Simulation summary

We ran HSE06@PBE on Li<sub>8</sub>ZrO<sub>6</sub> in R-3 and found that its computed smallest direct gap is 7.238 eV.
We ran DFT (PBEsol) on GaAlS<sub>3</sub> in Cm and found that its energy of formation is -0.84 eV per atom.
When CaCH<sub>2</sub>O<sub>3</sub>Cl in C2/m ((001) biaxial strain, ε = -2%) is calculated with DFT (PBEsol), the volume is 11.3 Å³ per atom. In experiments on unstrained CaCH2O3Cl (C2/m), the volume is 11.88 Å³/atom (diffraction).
When Sc<sub>4</sub>Y<sub>3</sub>N<sub>7</sub> in C2/m is calculated with DFT (PBEsol), the lowest optical phonon at the zone centre (negative if imaginary) is 142.6 cm⁻¹.
We ran DFT (PBEsol) on LiNbO<sub>3</sub> in C2/m (ε_[010] = -1.6%, uniaxial) and found that its lattice constant a is 5.056 Å, its lattice constant b is 9.470 Å, its lattice constant c is 5.050 Å, its density is 4.165 g/cm³, its mean distance to the nearest neighbour is 1.973 Å and its shortest distance from Li to its first shell of neighbours is 2.041 Å. In experiments on unstrained LiNbO3 (R3c), the density is 4.64 g/cm³ (298 K).
We ran Stillinger-Weber (force field) on ordered Cd<sub>0.2</sub>Zn<sub>0.8</sub>S<sub>0.8</sub>Se<sub>0.2</sub> in R3m (remark: without LO-TO splitting) and found that its top optical phonon is 458 cm⁻¹.
When ordered PbZr<sub>0.5</sub>Ti<sub>0.5</sub>O<sub>3</sub> in Fm-3m (5 GPa) is calculated with MACE-MPA-0 (machine-learned potential), the volume is 13.3 Å³ per atom.
We ran DFT (PBEsol) on Sc<sub>2</sub>In<sub>3</sub>Al<sub>2</sub>N<sub>7</sub> in R3m (ε_[0001] = +0.5%, uniaxial) and found that its volume is 11.0 Å³ per atom.
We ran r2SCAN meta-GGA on LaSO in Cmce ((001) biaxial strain, ε = -2.25%) and found that its longest distance from La to its first shell of neighbours is 2.413 Å and its strain normal to the (001) plane is 1.684 %.
When ZrGeO<sub>4</sub> in P-4m2 is calculated with MACE-MPA-0 (machine-learned potential), the volume is 11.0 Å³ per atom. When ZrGeO4 (I41/a) is measured, the volume is 10.41 Å³/atom (diffraction).
When ordered Ta<sub>0.5</sub>Nb<sub>0.5</sub>P in Imm2 is calculated with DFT (PBE), the bulk modulus is 197 GPa.
When TaWRu<sub>2</sub> in Pmmm is calculated with LAK, the density of states within about 0.2 eV of the Fermi level is 1.019 states/eV per atom and the mean Fermi velocity is 4.346 10⁵ m/s.
When La<sub>2</sub>TiCoS<sub>6</sub> in Fm-3m is calculated with DFT (PBE), the density of states within about 0.2 eV of the Fermi level is 0.222 states/eV per atom, the spin polarisation near the Fermi level is 46.26 % and the largest spin moment on one atom is 0.584 μB.
We ran DFT (PBEsol) on Sr<sub>3</sub>CuFe<sub>2</sub>O<sub>6</sub> in P4/mmm (under biaxial strain of +1.6% in the (001) plane, other dimensions fixed) (remark: doubtful) and found that its energy relative to the unstrained cell is 5.837 meV/atom.
When Al5BN6 in P3m1 (at 10 GPa) is calculated with r2SCAN meta-GGA, the lattice constant a is 2.990 Å, the lattice constant c is 14.43 Å, the density is 3.416 g/cm³, the mean distance to the nearest neighbour is 1.778 Å, the shortest distance from N to its first shell of neighbours is 1.503 Å and the longest distance from N to its first shell of neighbours is 1.877 Å.
When HfTaN<sub>2</sub> in P-6m2 is calculated with DFT (PBE), the volume is 11.0 Å³ per atom.
When ZnCdTe2 in P-4m2 (+3.6% biaxial strain in the (001) plane) is calculated with r2SCAN meta-GGA (remark: without LO-TO splitting), the top optical phonon is 158 cm⁻¹.
We ran HSE06 hybrid DFT on Na<sub>2</sub>CaH<sub>2</sub>Cl<sub>2</sub> in P4/mmm and found that its computed band gap is 3.83 eV.
We ran DFT-LDA on NiW<sub>3</sub> in Fm-3m and found that its energy of formation is 0.25 eV per atom.
When ordered Cd<sub>0.5</sub>Zn<sub>0.5</sub>O in Cm ((001) biaxial strain, ε = -1%) is calculated with PET-MAD-S 1.6 (machine-learned potential), the energy relative to the unstrained cell is 0.617 meV/atom and the mean in-plane stress, positive in tension is -0.716 GPa.
When InGaN2 in P3m1 is calculated with revPBE, the computed smallest direct gap is 0.161 eV. In the lab, In0.5Ga0.5N (alloy, wurtzite, P63mc) shows a band gap of 1.75 eV (film, 295 K, optical absorption).
When KMoAsCl2 in P-6m2 (on the lattice of KTiAsCl2) is calculated with r2SCAN meta-GGA, the density of states within about 0.2 eV of the Fermi level is 0.228 states/eV per atom, the spin polarisation near the Fermi level is 1.70 % and the largest spin moment on one atom is 1.718 μB.
When ordered Hf<sub>0.5</sub>Ti<sub>0.5</sub>O<sub>2</sub> in Pmmm (ε_[100] = -3.6%, uniaxial) is calculated with r2SCANh, the computed smallest direct gap is 3.185 eV.
We ran DFT-LDA on Ge<sub>2</sub>BiSbTe<sub>5</sub> in R3m (remark: doubtful: it includes the strain energy of another functional's geometry) and found that its energy of formation is -0.10 eV per atom.